At the MACE-MPA-0 (machine-learned potential) level, AgAlO2 [Pna21] (+1.2% biaxial strain in the (010) plane) shows a volume per atom of 13.4 Å^3/atom. In experiments on unstrained AgAlO2 (Pna21), the volume is 12.73 Å³/atom (diffraction).
According to MACE-MPA-0 (machine-learned potential), TaNbMo2P4 [Amm2] (+1.5% biaxial strain in the (001) plane) has a volume per atom of 15.1 Å^3/atom.
According to DFT (PBE), Ba2AgSb [Fm-3m] has a volume per atom of 36.7 Å^3/atom.
According to DFT (LDA), GaSc3O6 [R3] has a volume per atom of 10.8 Å^3/atom.
At the PET-OMAD-S (machine-learned potential) level, Zr3CN [R3c] ((10-10)-plane biaxial strain: -1%) shows a volume per atom of 14.3 Å^3/atom.
According to RPBE, TiZrBa2O6 [P4/mmm] has a volume per atom of 14.4 Å^3/atom.
According to DFT (PBE), NiAs-type TiAs [P6_3/mmc] has a volume per atom of 17.8 Å^3/atom.
At the DFT (LDA) level, Al3Au [Pm-3m] shows a volume per atom of 15.8 Å^3/atom.